Computed values

FeO [C2/c] / r²SCAN+U / maximum IR mode intensity: 438 km/mol per formula unit / ΣI_IR/V (all modes): 61.96 km/mol per Å³ / strength of the most intense infrared absorption line normalised to the summed strength of all lines: 34 % / highest Γ-point phonon frequency without LO–TO splitting: 522 cm-1; vs measured: FeO (rock salt, Fm-3m): highest zone-centre phonon 320 cm⁻¹ (inelastic neutron scattering)